Computed values

Calculations on CuAu-I ordered In0.5Ga0.5As (P-4m2, #115) (+1% strain applied along the [110] axis) with PBEsol yield a lattice constant a of 4.159 Å, a lattice constant c of 5.882 Å, a density of 5.459 g/cm³, a mean distance to the nearest neighbour of 2.515 Å, a shortest distance from Ga to its first shell of neighbours of 2.481 Å and a longest distance from Ga to its first shell of neighbours of 2.481 Å. Calculations on Ga2InP2As (P3m1, #156) (pressurized to 4 GPa) with r2SCAN yield a lattice constant a of 3.933 Å, a lattice constant c of 9.748 Å, a density of 4.973 g/cm³, a mean distance to the nearest neighbour of 2.388 Å, a shortest distance from Ga to its first shell of neighbours of 2.332 Å and a longest distance from Ga to its first shell of neighbours of 2.398 Å. Calculations on BaZn2Sn2 (P4/nmm) (+1% biaxial strain in the (001) plane) with PBEsol yield a lattice constant a of 4.781 Å, a lattice constant c of 10.99 Å, a density of 6.686 g/cm³, a mean distance to the nearest neighbour of 2.885 Å, a shortest distance from Zn to its first shell of neighbours of 2.651 Å and a longest distance from Zn to its first shell of neighbours of 2.802 Å. Measurements on unstrained BaZn2Sn2 (P4/nmm) find a = 4.746, c = 11.33 Å (powder X-ray diffraction). Measurements on unstrained BaZn2Sn2 (CaBe2Ge2 type, P4/nmm) find a density of 6.63 g/cm³ (measured density). With r2SCAN, we obtain for BaSr3Al2Nb2O12 (I4mm) a lattice constant a of 5.590 Å, a lattice constant c of 15.68 Å, a density of 5.639 g/cm³ and a mean distance to the nearest neighbour of 2.094 Å. Calculations on In2Ga2SSe3 (P3m1) (-2.4% biaxial strain in the (0001) plane) with PBE+D3(BJ) yield a lattice constant a of 3.758 Å, a lattice constant c of 16.48 Å, a density of 5.255 g/cm³, a mean distance to the nearest neighbour of 2.516 Å, a shortest distance from S to its first shell of neighbours of 2.394 Å and a longest distance from S to its first shell of neighbours of 2.394 Å. With PBEsol, we obtain for TaVSe5 (I4mm) (at 0.5 GPa) a lattice constant a of 6.568 Å, a lattice constant c of 11.62 Å, a density of 4.154 g/cm³, a mean distance to the nearest neighbour of 2.324 Å, a shortest distance from Ta to its first shell of neighbours of 2.352 Å and a longest distance from Ta to its first shell of neighbours of 2.450 Å. Calculations on ordered AlSe0.5S0.5 (Pmn2_1, #31) (-1% strain applied along the [001] axis) with PBE yield a lattice constant a of 3.748 Å, a lattice constant b of 5.861 Å, a lattice constant c of 9.272 Å, a density of 2.690 g/cm³, a mean distance to the nearest neighbour of 2.353 Å and a shortest distance from Se to its first shell of neighbours of 2.435 Å. With PBE, we obtain for Zn5C2Te (P-62m) (-3% biaxial strain in the (0001) plane) a lattice constant a of 6.193 Å, a lattice constant c of 3.904 Å, a density of 6.127 g/cm³, a mean distance to the nearest neighbour of 2.099 Å, a shortest distance from Zn to its first shell of neighbours of 1.952 Å and a longest distance from Zn to its first shell of neighbours of 2.027 Å. With PBE, we obtain for InCsOS (Pmm2, #25) a lattice constant a of 3.661 Å, a lattice constant b of 4.146 Å, a lattice constant c of 7.341 Å, a density of 4.409 g/cm³ and a mean distance to the nearest neighbour of 2.415 Å. With PBE, we obtain for V5LaP3 (Cmcm, #63) a lattice constant a of 3.546 Å, a lattice constant b of 12.86 Å and a lattice constant c of 12.30 Å. Calculations on Al2GaP2As (Imm2, #44) with PBEsol yield a lattice constant a of 3.915 Å, a lattice constant b of 11.73 Å, a lattice constant c of 5.525 Å, a density of 3.410 g/cm³, a mean distance to the nearest neighbour of 2.377 Å and a shortest distance from P to its first shell of neighbours of 2.363 Å. With r2SCAN, we obtain for ordered Zn3Ga0.5Al1.5O6 (Cm, #8) a lattice constant a of 27.74 Å, a lattice constant b of 3.129 Å, a lattice constant c of 5.416 Å, a density of 5.202 g/cm³, a mean distance to the nearest neighbour of 1.927 Å and a β of the conventional cell of 93.73 °. Calculations on CoScB4 (Pbam, #55) with PBE yield a lattice constant a of 5.775 Å, a lattice constant b of 11.17 Å and a lattice constant c of 3.218 Å. With PBE+D3(BJ), we obtain for ordered BiSbSe1.5Te1.5 (R3m, #160) ((0001) biaxial strain, ε = -1%) a lattice constant a of 4.164 Å, a lattice constant c of 58.93 Å, a density of 7.213 g/cm³, a mean distance to the nearest neighbour of 2.973 Å, a shortest distance from Bi to its first shell of neighbours of 2.875 Å and a longest distance from Bi to its first shell of neighbours of 3.052 Å. With PBEsol, we obtain for Ni3CoSi8 (Pm-3m, #221) a lattice constant a of 5.356 Å, a density of 4.969 g/cm³, a mean distance to the nearest neighbour of 2.308 Å, a shortest distance from Ni to its first shell of neighbours of 2.325 Å and a longest distance from Ni to its first shell of neighbours of 2.325 Å. Calculations on Ta4ZrC5 (C2/m, #12) ((001) biaxial strain, ε = +1.6%) with r2SCAN yield a lattice constant a of 10.74 Å, a lattice constant b of 3.236 Å, a lattice constant c of 7.777 Å, a density of 12.40 g/cm³, a mean distance to the nearest neighbour of 2.231 Å and a shortest distance from Zr to its first shell of neighbours of 2.293 Å. Calculations on Ni7FeMn6 (P4/mmm, #123) ((001) biaxial strain, ε = -3%) with PBE yield a lattice constant a of 2.842 Å, a lattice constant c of 21.35 Å, a density of 7.666 g/cm³, a mean distance to the nearest neighbour of 2.520 Å, a shortest distance from Fe to its first shell of neighbours of 2.493 Å and a longest distance from Fe to its first shell of neighbours of 2.493 Å. With PBE+U, we obtain for Ni2Bi2BaO7 (R32, #155) a lattice constant a of 5.629 Å and a lattice constant c of 24.82 Å. Calculations on GeSb2S4 (I-4m2, #119) (pressurized to 1.5 GPa) with PBE yield a lattice constant a of 5.458 Å, a lattice constant c of 10.79 Å, a density of 4.593 g/cm³, a mean distance to the nearest neighbour of 2.699 Å, a shortest distance from S to its first shell of neighbours of 2.675 Å and a longest distance from S to its first shell of neighbours of 2.729 Å. With PBE+U, we obtain for h-MnScO3 a lattice constant a of 5.917 Å and a lattice constant c of 11.28 Å. As measured, it has a = 5.83 Å (hexagonal, LuMnO3 type). With PBE+D3(BJ), we obtain for InAgBr4 (P3m1, #156) a lattice constant a of 4.045 Å, a lattice constant c of 11.57 Å, a density of 5.492 g/cm³ and a mean distance to the nearest neighbour of 2.825 Å. Calculations on TaWS2Se2 (P3m1) (+0.5% biaxial strain in the (0001) plane) with r²SCAN+D3(BJ) yield a lattice constant a of 3.324 Å, a lattice constant c of 25.28 Å, a density of 8.059 g/cm³, a mean distance to the nearest neighbour of 2.493 Å, a shortest distance from Se to its first shell of neighbours of 2.543 Å and a longest distance from Se to its first shell of neighbours of 2.580 Å. Calculations on ordered ZnS0.6Se0.4 (Cm, #8) with PBEsol yield a lattice constant a of 12.82 Å, a lattice constant b of 3.865 Å, a lattice constant c of 9.467 Å, a density of 4.728 g/cm³, a mean distance to the nearest neighbour of 2.341 Å and a β of the conventional cell of 119.5 °. Calculations on Nb5Ti2 (C2/m, #12) ((001) biaxial strain, ε = +2%) with PBE yield a lattice constant a of 19.38 Å, a lattice constant b of 4.726 Å, a lattice constant c of 2.792 Å, a density of 7.316 g/cm³, a mean distance to the nearest neighbour of 2.792 Å and a shortest distance from Nb to its first shell of neighbours of 2.792 Å.